Compound; Symmetry; Case; Method; Remark; Result; experiment
AgPd2AuSn2; P-3m1; (10-10) surface, 8.0 Å film; PBEsol; doubtful: the cells may differ in a second way, such as a distortion that only some of them made, so their differences needn't come from the stated change; work function 4.61 eV; -
face-centered cubic cobalt; -; (1 1 0) surface, 10.0 Å thin film; PBE; -; calculated band gap 0.00 eV; bulk Co (A1, Fm-3m): band gap 0 eV (metallic, no gap)
scandium indium nitride (ScInN₂); #166; -; SCAN; -; calculated band gap 2.29 eV; -
CoNi; P-6m2; (11-20) surface, 6.1 Å film; MEAM (force field); -; surface energy 2.00 J/m²; -
SC16 aluminum arsenide; -; neutral As vacancy, in the aluminum-rich limit, using a cell of 32 atoms; PBEsol; -; formation energy 2.24 eV; -
calcium magnesium fluoride (CaMgF₄); #123; Ag replacing Ca, 1 of 4 replaced; HSE03; doubtful: the cells may be in different spin or electronic states, so their differences needn't come from the stated change; "calculated widest gap near the Fermi level 5.078 eV; calculated gap between filled and empty levels 1.809 eV; largest spin moment on one atom 0.708 μB"; -
sodium lithium telluride (Na₂LiTe₃); #63; (1 0 0) surface, 7.0 Å thin film; PBE; doubtful: it includes the strain energy of another functional's geometry; surface energy 0.30 J/m²; -
silver indium aluminum selenide (Ag₂InAlSe₄); #82; -; MACE-MPA-0 (machine-learned potential); -; formation energy -0.54 eV per atom; -
C54-titanium disilicide; -; -; AM05; -; density of states within about 0.4 eV of the Fermi level 0.354 states/eV per atom; -
Sb2SeTe2; -; neutral Sb vacancy (next to 6 Te) in a sheet, 35-atom cell; HSE06; doubtful; net spin moment of the cell 3 μB; -
tin germanide (SnGe); #156; (112̄0) surface, hydrogen-terminated film, 8.6 Å thick; r²SCAN; -; calculated smallest direct gap 0.795 eV; -
TiNbB4; P6/mmm; neutral C interstitial, 24-atom cell, from the pure elements; r²SCAN; -; formation energy 6.07 eV; -
manganese nickel germanide (MnNi₂Ge₂); #63; (0 0 1) surface, 5.0 Å thin film; PBEsol; doubtful: it includes the strain energy of another functional's geometry; surface energy 1.17 J/m²; -
Sn2Si3C4Ge; Cm; B substituting for C (site 4 of 4), 1 in 12; AM05; -; density of states within about 0.4 eV of the Fermi level 0.087 states/eV per atom; -
molybdenum (Mo); -; -; revPBE; -; volume 15.9 Å³ per atom; volume 15.57 Å³/atom (diffraction)
strontium hafnium zirconium oxide (Sr₂HfZrO₆); #87; -; PBEsol; -; "lattice constant a 5.726 Å; lattice constant c 8.291 Å"; -
Cd3SeTe2; P3m1; (11-20) surface, 8.9 Å film; HSE06; -; calculated smallest direct gap 2.274 eV; -
β-Cu2HgI4; I-42m; (101) surface, 16.2 Å film; r²SCAN; -; "mean distance to the nearest neighbour 2.601 Å; distance between the film's outermost nuclei 15.51 Å; shortest distance between two atoms 2.514 Å"; -
P1 S3 Y4; #221; -; SevenNet-0 (machine-learned potential); -; formation energy -1.98 eV per atom; -
sodium lithium gallium hydride (NaLiGaH₂); #107; (1 1 0) surface, 4.3 Å thin film; PBE; -; density of states within about 0.2 eV of the Fermi level 0.157 states/eV per atom; -
PdPb₂ intermetallic; #140; Au replacing Pd, 1 of 8 replaced; PBE; -; substitution energy 0.37 eV; -
CoGa₃ intermetallic; #136; -; revPBE; -; volume 16.4 Å³ per atom; volume 15.60 Å³/atom (diffraction)
hafnium tantalum selenide (HfTaSe₄); #164; S replacing Se (next to 3 Hf), 1 of 16 replaced; r2SCAN+D3(BJ); -; substitution energy -0.56 eV; -
SnGeSi4N8; Pm; neutral N vacancy (site 7 of 8), 28-atom cell, from the pure elements; MACE-MPA-0+D3(BJ) (machine-learned potential); -; formation energy 1.18 eV; -
scheelite zirconium germanate; -; (0 0 1) surface, 5.3 Å thin film; PBE; -; electron affinity 3.59 eV; -
tetragonal potassium hexafluoroantimonate(V); #132; -; SevenNet-0 (machine-learned potential); -; volume 17.6 Å³ per atom; -
Bi4 Br1 Cl3 S4; #6; -; PBE+D3; -; mean electron effective mass 0.49 electron masses; -
ZrTi4N5; I4/mmm; (110) surface, 6.4 Å film; LDA; -; density of states within about 0.2 eV of the Fermi level 0.390 states/eV per atom; -
Ir2P; Fm-3m; (111) surface, 16.1 Å film; r2SCAN+rVV10; doubtful: it includes the strain energy of another functional's geometry; surface energy 2.38 J/m²; -
strontium silver germanide (SrAg₂Ge₂); #139; neutral Ag antisite on the Sr site, 25 atoms per supercell; r²SCAN; -; density of states within about 0.4 eV of the Fermi level 0.344 states/eV per atom; -
α-cadmium(II) sulfate; #31; (1 0 0) surface, 13.0 Å thin film; r2SCAN+rVV10; -; ionization potential 7.92 eV; -
InGaNAs; R3m; (11-20) surface, 7.4 Å film; PBE; -; ionization potential 4.59 eV; -